{"compound": "cristobalite-type phosphorus oxynitride", "space_group": "I2_12_12_1, No. 24", "method": "r²SCAN", "heat of formation [eV atom⁻¹]": -1.28, "measured": "PON (alloy, I-42d): formation enthalpy -371.7 kJ/mol (298 K, high-temperature solution calorimetry in sodium molybdate melt)"}
{"compound": "defect chalcopyrite CdAl2S4", "space_group": "I-4", "method": "r²SCAN", "calculated band gap Eg [eV]": 3.36, "measured": "band gap 4.2 eV (tetragonal, approximate)"}
{"compound": "Ti4CuAu3", "space_group": "Pmma, No. 51", "method": "r²SCAN", "heat of formation [eV atom⁻¹]": -0.38}
{"compound": "ZrVBi", "space_group": "I4/mmm", "method": "r2SCAN+rVV10", "highest magnetic moment on any atom [μB]": 1.11, "saturation magnetic polarisation Js [T]": 0.00, "abs(P(EF)) [%]": 0.00, "min(E_non-FM) − EFM [meV per magnetic atom]": -19}
{"compound": "TlAgMgCdSe4", "space_group": "Pc, No. 7", "system": "neutral missing Tl atom (V(Tl)), Tl-rich growth conditions", "method": "r²SCAN", "E_form [eV]": 3.22}
{"compound": "Li3Mg2Be2Al3S10", "space_group": "P2_1, No. 4", "method": "r²SCAN", "shear elastic modulus [GPa]": 29, "Young's modulus (Y) [GPa]": 74}
{"compound": "YTcSi2", "space_group": "Cmcm, No. 63", "system": "(150) facet", "method": "r²SCAN", "E_surf [J m⁻²]": 1.46}
{"compound": "Ti2Cd2O", "space_group": "P-3m1, No. 164", "method": "r²SCAN", "mean atomic volume [Å³ per atom]": 15.4}